Calculated properties

Q: What does PBEsol give for rhombohedral Ca2Ir3Sn (space group R-3m)?
A: The volume is 19 Å³/atom.

Q: What does r²SCAN+rVV10 give for C10H14O4Pt (space group P-1) (at 3 GPa) (remark: without LO-TO splitting)?
A: The ω_max(Γ) is 3217 1/cm.

Task: estimate the GAM result for tetragonal Y2CoIn8 (space group P4/mmm) (using the Sc2CoIn8 cell parameters).
Answer: computed electronic band gap 0.0 eV
In experiments on unstrained Y2CoIn8 (P4/mmm), the band gap is 0 eV (a metal, no gap).

Task: estimate the r²SCAN+rVV10+SOC result for tetragonal CaIn2Sb (space group P4/mmm).
Answer: computed electronic band gap 0.0 eV

Task: estimate the PBEsol result for orthorhombic Cu6MgGe (space group Amm2).
Answer: volume 12 Å³/atom

Task: estimate the LDA result for TiRuRhAl (space group F-43m).
Answer: Hill-averaged Poisson ratio 0.268, longitudinal sound speed in the polycrystalline material 6.968 km s⁻¹, isotropic aggregate V_S 3.925 km s⁻¹ and θ_D from elastic constants 547.3 K

Task: estimate the r²SCAN result for SrLa2Te2F4 (space group I4/mmm).
Answer: θ_D from elastic constants 302.6 K

Q: What does RPA@r²SCAN give for tetragonal AuCu2Al (space group P4/mmm)?
A: The ΔE_f is -0.2 eV per atom.

Task: estimate the r²SCAN result for TiCr5Ga2 (space group P-4m2) (+1.5% uniaxial strain along [100]).
Answer: unit-cell parameter c 4.563 Å, volumetric mass density 7.433 g/cm3, min. Ti–1NN distance 2.271 Å, longest Ti bond length in the first coordination shell 2.292 Å and mean strain normal to the load axis -0.338 %

Q: What does r²SCAN+rVV10 give for C22F14 (space group C2/m)?
A: The ΔE_f is -0.6 eV per atom.

Task: estimate the LDA result for hexagonal TaSn2 (space group P6222) (remark: doubtful: it includes the strain energy of another functional's geometry).
Answer: ΔE relative to Fddd 100.0 meV per atom

Q: What does LDA give for cubic Ba2ZnSeO6 (space group Fm-3m)?
A: The K_0 is 140 GPa.

Q: What does r²SCAN give for Ti5CN4 (space group R-3m)?
A: The DOS near E_F (about ±0.2 eV) is 0.387 states/eV per atom.

Task: estimate the r²SCAN+rVV10 result for AlB2-type CrB2 (remark: doubtful).
Answer: volume 8 Å³/atom
In the lab, it shows a volume of 7.82 Å³/atom (diffraction).

Q: What does r²SCAN give for triclinic C10H4Cl2N2S (space group P-1) (under 3 GPa) (remark: doubtful)?
A: The harmonic mean of the directional hole effective masses is 1.193 m_0.

Q: What does optB88-vdW give for orthorhombic TiVO4 (space group P212121)?
A: The computed electronic band gap is 0.0 eV.

Q: What does rVV10 give for triclinic C12H8N2Te4 (space group P-1) (+2% equibiaxial strain in (001))?
A: The volume is 13 Å³/atom.

Q: What does r²SCAN give for orthorhombic RbLaAs (space group Imm2)?
A: The volumetric mass density is 4.901 g/cm3, the mean NN distance is 3.129 Å, the cell parameter a is 4.584 Å, the lattice parameter b is 5.275 Å, the unit-cell parameter c is 16.77 Å and the d_avg (Rb site to first-shell neighbours) is 3.698 Å.

Q: What does PBEsol+DMFT give for orthorhombic Ca2LaPt2PdPb3 (space group Amm2)?
A: The largest long-lived d-shell local moment in the paramagnetic state is 0.018 Bohr magnetons, the maximum equal-time d-shell moment is 0.689 Bohr magnetons and the ratio of the quasiparticle effective mass to the band mass is 1.002.

Q: What does GAM give for Ca8Co (space group Fm-3m) (+0.75% uniaxial strain along [110])?
A: The total energy per atom referenced to zero strain is 0.127 meV per atom and the σ (uniaxial, tension positive) is 0.212 GPa.

Q: What does PBEsol give for tetragonal CsLaSn2O6 (space group P4/mmm) (remark: without LO-TO splitting)?
A: The ω_max(Γ) is 698 1/cm.

Task: estimate the PET-OMat-S (machine-learned potential) result for ScNbCoSi2 (space group C2/m).
Answer: volume 15 Å³/atom

Q: What does HSE06 give for orthorhombic NiCuAl (space group Imma) (remark: doubtful: it includes the strain energy of another functional's geometry)?
A: The ΔE_f is -0.1 eV per atom.

Q: What does SevenNet-l3i5+D3(BJ) (machine-learned potential) give for Sr2AgO2Cl (space group R-3m)?
A: The c44 is 12.78 GPa, the Hill-averaged Poisson ratio is 0.363, the longitudinal sound speed in the polycrystalline material is 4.245 km s⁻¹, the isotropic aggregate V_S is 1.970 km s⁻¹ and the θ_D from elastic constants is 235.5 K.